Calculations on MoSTe (R3m) with rev-vdW-DF2 yield a theoretical bandgap of 0.5 eV.
Calculations on trigonal S (P3₂21) (uniaxial strain ε = +1.5% along [1-100]) with DFT (LDA) yield a theoretical bandgap of 1.6 eV. Experiment gives unstrained S (Fddd) a band gap of 2.6 eV (300 K).
With rSCAN, we obtain for CuAsTe2 (P-4m2) a theoretical bandgap of 0.0 eV.
With rev-vdW-DF2, we obtain for monoclinic NbMo₃S₇Se (Pm) ((001)-plane biaxial strain: +1.5%) a theoretical bandgap of 0.0 eV.
With DFT-PBE, we obtain for infinite-layer SrFeO2 (P4/mmm) (spins alternating (001) planes) a theoretical bandgap of 0.0 eV.
With DFT-PBEsol, we obtain for orthorhombic Ag₆InSn (Pmm2) ((100)-plane biaxial strain: +1.5%) a theoretical bandgap of 0.0 eV.
With RPBE, we obtain for tetragonal Al₄PSbAs₂ (I-4) ((110)-plane biaxial strain: +1.6%) a theoretical bandgap of 1.1 eV.
Calculations on hexagonal YGaO3 (P63cm) with DFT-PBEsol yield a theoretical bandgap of 3.1 eV.
Calculations on tetragonal Ga₂NP (P-4m2) (under uniaxial strain of -3.6% in the [100] direction, other dimensions fixed) with SCAN (remark: doubtful: so small a gap may close between the k-points) yield a theoretical bandgap of 0.0 eV.
Calculations on trigonal PtS₂ (P-3m1) ((0001)-plane biaxial strain: +0.8%) with GFN1-xTB (tight binding) yield a theoretical bandgap of 0.0 eV. As measured, unstrained PtS2 (P-3m1) has a band gap of 0.95 eV (layer-type structure).
With PBE+D3(BJ), we obtain for cubic KF (Fm-3m) ((111)-plane biaxial strain: +1.2%) a theoretical bandgap of 6.1 eV. In the lab, unstrained KF (Fm-3m) shows an optical gap of 9.8 eV (lowest absorption peak).
Calculations on rhombohedral WS₂ (sheared by +2.4% between the [1-100] and [0001] axes) with PBE0 yield a theoretical bandgap of 2.1 eV. When unstrained WS2 (3R, R3m) is measured, the optical gap is 2.07 eV.